DFT results

formula & symmetry & case & observed & theory & remark & result \\
\hline
NiTiO3 & R3c & - & NiTiO3 (R-3): formation enthalpy -287.35 kcal/mol, or -2.4921 eV/atom (298 K) & r2SCAN+U & - & energy of formation -2.47 eV per atom \\
orthorhombic niobium palladium sulfide (NbPdS$_3$) & Immm, orthorhombic & - & - & r2SCAN+rVV10 & - & net moment 0.00 μB per atom \\
TlPm$_{3}$N & Pm$\bar{3}$m, No. 221 & - & - & r2SCAN+rVV10 & - & bulk modulus 87 GPa \\
tetragonal Fe$_5$Pt$_3$ intermetallic & I4/mmm, tetragonal & (101) surface plane & - & DFT-r2SCAN & - & surface energy 1.90 J/m² \\
monoclinic C2 Ge3 Ni2 O12 & C2/m, monoclinic & - & - & DFT-HSE06 & - & net moment 0.00 μB per atom \\
rhombohedral Ge7 Rb7 Si1 Te12 Tl1 & R3, rhombohedral & - & - & DFT-HSE06 & - & theoretical band gap 1.84 eV \\
CrAs & P4/nmm & - & CrAs (B31 (MnP type), Pnma): density 6.81 g/cm³ & DFT-r2SCAN & - & density 6.30 g/cm³; energy above competing phases 118 meV/atom; cohesive energy 3.46 eV/atom; states at Fermi level 0.31 per eV per atom \\
GeW2O7 & P-1 & - & - & r2SCAN+U+rVV10 & - & volume 10.7 Å³ per atom \\
orthorhombic manganese carbide (Mn$_7$C) & Cmcm, orthorhombic & - & - & DFT-r2SCAN & - & density 6.64 g/cm³; energy above competing phases 100 meV/atom; cohesive energy 3.72 eV/atom; states at Fermi level 0.46 per eV per atom \\
trigonal B1 Be1 Mn6 Nb6 P1 Si3 & P3, trigonal & double counting: fixed, bands: pbesol, kelvin: 600 & - & PBEsol+DMFT at 600 K with no U on the anions and a fixed double counting & - & magnetic ions' share of the states at the poorer edge of the gap by DMFT, taken as 0 if there is no gap or a wide band sets it 0.00 % \\
tetragonal Co$_2$Al$_3$ intermetallic & I4/mmm, tetragonal & - & - & DFT-r2SCAN & the magnetic order is undecided & net moment 0.00 μB per atom \\
orthorhombic bismuth iridium oxide (Bi$_2$IrO$_7$) & Cmmm, orthorhombic & - & - & r2SCAN+rVV10 & the magnetic order is undecided & net moment 0.14 μB per atom \\
cubic ordered V$_3$As$_{0.5}$P$_{0.5}$ & Pm$\bar{3}$, cubic & - & - & DFT-r2SCAN & - & density 6.78 g/cm³; energy above competing phases 14 meV/atom; cohesive energy 4.90 eV/atom; states at Fermi level 0.39 per eV per atom \\
hexagonal MgRu$_5$ intermetallic & P$\bar{6}$m2, hexagonal & - & - & DFT-r2SCAN & - & energy of formation 0.06 eV per atom \\
V4TcO8 & R3m & - & - & DFT-r2SCAN & - & density 5.33 g/cm³; energy above competing phases 155 meV/atom; cohesive energy 5.97 eV/atom \\
monoclinic bismuth tin sulfide (Bi$_2$SnS$_5$) & C2/m, monoclinic & - & - & r2SCAN+rVV10 & - & density 5.93 g/cm³; energy above competing phases 56 meV/atom; cohesive energy 3.42 eV/atom \\
monoclinic N2 O2 W1 Zr1 & P2$_1$, monoclinic & - & - & DFT-r2SCAN & - & energy of formation -1.90 eV per atom \\
tetragonal strontium lanthanum nickel oxide (Sr$_9$LaNi$_5$O$_{20}$) & I4, tetragonal & - & - & DFT-r2SCAN & the magnetic order is undecided & largest atomic moment 0.46 μB; magnetisation 0.03 T; size of the spin polarisation at Fermi level 43 %; lead of parallel spins over the best other order 0.0 meV per magnetic atom \\
trigonal N3 O1 Sb1 Zr2 & P$\bar{3}$m1, trigonal & - & - & diffusion Monte Carlo on cohesion (with LDA's fixed nodes, against r2SCAN) & - & correction by diffusion Monte Carlo to the cohesive energy 0.13 eV per atom \\
orthorhombic zinc gallium tin nitride (ZnGa$_2$SnN$_4$) & Pmn2$_1$, orthorhombic & - & - & DFT-r2SCAN & - & density 6.37 g/cm³; energy above competing phases 10 meV/atom; cohesive energy 4.06 eV/atom \\
hexagonal indium telluride (InTe) & P6$_3$/mmc, hexagonal & - & InTe (Fm-3m): volume 29.22 Å³/atom (diffraction) & r2SCAN+rVV10 & - & volume 35.9 Å³ per atom \\
RbNbO3 & P-31c & - & - & DFT-r2SCAN & - & density 4.60 g/cm³; cohesive energy 5.85 eV/atom \\
NaCaGd2Y3O5Br2Cl4 & Cm & - & - & DFT-HSE06 & - & largest atomic moment 6.89 μB; magnetisation 0.00 T; lead of parallel spins over the best other order -22 meV per magnetic atom \\
monoclinic thallium tin sulfide (Tl$_4$SnS$_3$) & Cm, monoclinic & - & Tl4SnS3 (P4/ncc): volume 27.26 Å³/atom (diffraction) & r2SCAN+rVV10 & - & volume 29.6 Å³ per atom \\
monoclinic Cl2 Mo9 O26 & Cm, monoclinic & - & - & r2SCAN+rVV10 & - & volume 14.4 Å³ per atom \\
monoclinic iron gallium chromium oxide (Fe$_2$GaCrO$_6$) & Cm, monoclinic & - & - & DFT-r2SCAN & - & energy of formation -1.94 eV per atom \\
monoclinic sodium magnesium nickel oxide (NaMg$_5$Ni$_2$O$_8$) & C2/m, monoclinic & - & - & r2SCAN+U & - & bulk modulus 166 GPa \\
orthorhombic copper vanadium oxide (CuV$_8$O$_{20}$) & Amm2, orthorhombic & (010) surface plane & - & DFT-r2SCAN & - & ionization potential 5.80 eV \\
GeMoO5 & P-1 & no spin & - & r2SCAN+rVV10 & - & density 5.59 g/cm³; cohesive energy 5.44 eV/atom \\
cubic iron nitride (FeN) & F$\bar{4}$3m, cubic & - & - & the relaxation of a second structure type (r2SCAN) & - & theoretical change of the functional's gap to the rock-salt form -0.13 eV; change of volume to the rock-salt form -14.0 % \\
hexagonal strontium manganese oxide (SrMn$_3$O$_4$) & P6$_3$mc, hexagonal & - & - & r2SCAN+U, by a search for non-collinear orders & - & net moment with spins free to turn 0.00 μB per formula unit \\
orthorhombic yttrium copper oxide (Y$_3$CuO$_5$) & Pbam, orthorhombic & - & - & DFT-r2SCAN & - & net moment 0.00 μB per atom \\